DFT results

Cl1 Cs1 H1 O1 Rb1 (P1), biaxially strained by -0.75% in the (001) plane / evGW0@r2SCAN / calculated direct band gap: 6.108 eV
Hg1 Pb1 Te2 (Pmn2₁), at 1 GPa / HISS / calculated direct band gap: 1.287 eV
Lu2 O7 Sn2 (C2/m) / HISS / calculated direct band gap: 5.576 eV / hole effective mass (harmonic mean over directions): 1.809 m_e / Voigt–Reuss–Hill shear modulus: 43.46 GPa / VRH Young's modulus: 117.6 GPa / Poisson's ratio (Hill): 0.353 / longitudinal sound speed in the polycrystalline material: 5.270 km/s
Al1 N1 (Fm3̄m) / mBEEF / calculated direct band gap: 6.749 eV; vs measured: Al1 N1 (F-43m): smallest direct gap = 5.93 eV (film, spectroscopic ellipsometry)
Ba4 Bi3 P1 Zn2 (Cm) / DFT-PBEsol / calculated direct band gap: 0.356 eV
F1 H2 K2 Rb1 (I4/mmm), biaxially strained by +1.5% in the (001) plane / LAK / calculated direct band gap: 4.266 eV
Cs1 Ge1 I1 O6 (P312) / PBEsol+D3(BJ) / calculated direct band gap: 2.864 eV
Ga2AlP2N (Cm) / HSEsol / calculated direct band gap: 1.290 eV
orthorhombic CsPbBr₃ (Pnma), uniaxial strain ∥ [010]: -0.8% / DD-r2SCANH / calculated direct band gap: 4.914 eV
Cs1 K1 O3 Sn2 (C2) / WC / calculated direct band gap: 1.393 eV
B1 H4 Rb1 (F4̄3m), in the CsBH₄ lattice / DFT (r2SCAN) / calculated direct band gap: 6.294 eV
Hg1 Mg1 Se3 Zn1 (P3m1), biaxially strained by -3% in the (112̄0) plane / hybrid DFT (HSE06) / calculated direct band gap: 1.168 eV / strain energy per atom: 12.82 meV/atom / mean biaxial stress (tension positive): -2.581 GPa
Br1 Cl1 (Cmcm) / PBE0 / calculated direct band gap: 4.056 eV
Ag1 I6 La1 Na2 (P3̄m1) / hybrid DFT (HSE06) / calculated direct band gap: 3.805 eV / C11: 8.13 GPa / C12: 5.43 GPa / C13: 1.16 GPa / C33: 11.39 GPa / C44: -0.41 GPa
Mg1 S1 Se1 Zn1 (R3m), biaxially strained by +3% in the (101̄0) plane / TASK / calculated direct band gap: 2.979 eV
C7 Ge1 Si6 (I4̄m2) / GFN1-xTB (tight binding) / calculated direct band gap: 2.147 eV
Cd1 Se4 Zn3 (P4̄3m), in the MgZn₃Se₄ lattice / TASK / calculated direct band gap: 2.615 eV; vs measured: Cd1 Se4 Zn3 (alloy, F-43m): band gap = 2.46 eV (film, 15 K, photoluminescence)
Al1 Nb1 Ru2 (Fm3̄m), +1.5% axial strain along [111] at fixed cross-section / hybrid DFT (HSE06) (remark: doubtful) / calculated direct band gap: 0.549 eV
Li2 Mg1 S4 Sn1 (P2/m), in the Li₂MgSnSe₄ lattice / hybrid DFT (HSE06) / calculated direct band gap: 1.840 eV
As1 Br1 Te1 (P6₃mc) / rMS-RPBEl / calculated direct band gap: 1.054 eV
Ga2Al3As5 (I-4m2) / hybrid DFT (HSE06) / calculated direct band gap: 2.085 eV
N4 W1 Zn3 (I4̄2m), biaxially strained by -3% in the (100) plane / hybrid DFT (HSE06) / calculated direct band gap: 3.414 eV
CdI2-type HfS₂, at 4 GPa / TASK / calculated direct band gap: 2.424 eV
Al1 Ga1 S2 Se1 (Cm), biaxially strained by +1% in the (100) plane / HSE12 / calculated direct band gap: 3.429 eV / strain energy per atom: 1.261 meV/atom / mean biaxial stress (tension positive): 0.853 GPa